Calculated properties

According to r²SCAN+U, O11 Ti8 in #12 has a volume of 11.2 Å³ per atom.

Measurements on ZrSnSe3 (Pnma) find a band gap of 1.07 eV (orthorhombic needle-like phase, powder, diffuse reflectance). At the G₀W₀@r²SCAN level, ZrSnSe3 in Pnma (start: r²SCAN) shows a least direct gap by G0W0 from r2SCAN of 1.43 eV and an excess of the least direct gap over the band gap by G0W0 from r2SCAN of 0.00 eV.

According to DFT-PBE, Fe2 Ni1 Pt1 in #119 has a formation energy of -0.12 eV per atom.

According to hybrid DFT (HSE06), Bi1 I1 O4 in #4 has a formation energy of -0.56 eV per atom.

According to hybrid DFT (HSE06), Bi1 Cs2 F6 Tl1 in #225 has a computed least direct gap of 3.90 eV.

At the DFT (r2SCAN) level, Ca6 Ir2 Y1 in #15 shows a magnetic moment of 0.00 μB per atom.

According to DFT (r2SCAN), LiCo2Sn in Fm-3m has a magnetic moment of 0.75 μB per atom.

At the diffusion Monte Carlo on cohesion (with LDA's fixed nodes, against r²SCAN+rVV10) level, C3 Y4 in #220 shows a correction by diffusion Monte Carlo to the cohesive energy of 0.02 eV per atom.

In experiments on CoRh2O4 (Fd-3m), the ordered moment is 3.11 μB (cubic spinel, for Co, 4 K, neutron powder diffraction). According to DFT-PBE, spinel CoRh2O4 has a largest atomic moment of 2.21 μB, a magnetisation of 0.00 T and a lead of parallel spins over the best other order of -16 meV per magnetic atom.

When O6 Sr1 Ta2 (Pnma) is measured, the volume is 13.12 Å³/atom (diffraction). At the DFT (r2SCAN) level, O6 Sr1 Ta2 in #193 shows a volume of 14.5 Å³ per atom.

According to DFT (r2SCAN), ZnHfF6 in Fm-3m has a magnetic moment of 0.00 μB per atom.

According to PBE against the same mixture, Ca1 H4 Rb2 in #139 (compare: mixture) has an energy in PBE above the mixture of its competing phases of 9 meV per atom.